When orthorhombic Ir2MoHf3 (Cmmm, no. 65) is calculated with mBEEF, the cell volume per atom is 17 A^3/atom.

When rhombohedral ordered In0.5Al0.5As0.25Sb0.75 (R3m, no. 160) is calculated with PBEsol, the min. optical phonon freq. at Γ (imag. as negative) is 28.35 cm⁻¹.

We ran HSE06+D3 on orthorhombic SiSe2 (Ibam, no. 72) (under an applied pressure of 6 GPa) and found that its cell volume per atom is 22 A^3/atom. Measurements on SiSe2 (Ibam) at ambient pressure find a volume of 28.28 Å³/atom (diffraction).

We ran HSE06 on cubic K2Te (Fm-3m, no. 225) (+4.5% axial strain along [001] at fixed cross-section) and found that its calculated minimum direct energy gap is 2.811 eV, its E_strain is 6.522 meV atom⁻¹ and its uniaxial stress σ (positive in tension) is 1.020 GPa.

When RbK4F5 (C2/m) is calculated with HSE06, the CBM effective mass is 0.53 m_0.

We ran HISS on tetragonal AgZrHf2N (P4/mmm, no. 123) and found that its DOS within ~0.2 eV of EF is 0.325 states/eV per atom.

When K2CsI2Br (Immm) is calculated with PBEsol, the cell volume per atom is 44 A^3/atom.

When trigonal TiAs2O6F2 (P-3m1, no. 164) is calculated with HSE06+D3, the highest phonon frequency at q = 0 for the cell used in the calculation is 1064 cm⁻¹.

When orthorhombic AlInCdO4 (Imma, no. 74) (lattice parameters set to MgInAlO4 values) is calculated with r²SCAN, the average distance from each atom to its closest neighbor is 1.951 Å and the avg. NN distance at the Cd site (4 neighbors) is 2.102 Å.

When orthorhombic Sc4As3S (Cmmm, no. 65) (+2% (001) biaxial strain) is calculated with LDA, the DOS within ~0.2 eV of EF is 0.243 states/eV per atom, the E_strain is 9.324 meV atom⁻¹ and the average in-plane normal stress (+ tensile, − compressive) is 3.900 GPa.

When orthorhombic Hg3Zn3SeTe5 (Pmm2, no. 25) is calculated with PBEsol, the G_VRH is 17.67 GPa, the Young's modulus E in the Hill approximation is 47.12 GPa, the Poisson's ratio from the Hill-averaged bulk and shear moduli is 0.333, the polycrystalline longitudinal sound velocity is 3.186 km/s, the aggregate shear-wave velocity VS is 1.593 km/s and the ΘD (elastic) is 171.0 K.

When rhombohedral IrMo3Zr2 (R-3m, no. 166) is calculated with mBEEF, the formation energy is -0.4 eV atom⁻¹.

We ran PBEsol on tetragonal CdGeN2 (I-42d, no. 122) and found that its cell volume per atom is 13 A^3/atom.

We ran optB88-vdW on RbCN (Pmmn) and found that its cell volume per atom is 25 A^3/atom.

When tetragonal IrRuLaP2 (I-4m2, no. 119) is calculated with PBEsol, the min. optical phonon freq. at Γ (imag. as negative) is 80.99 cm⁻¹.

We ran PBEsol on monoclinic SnCaAs2O8 (C2/m, no. 12) and found that its cell volume per atom is 14 A^3/atom.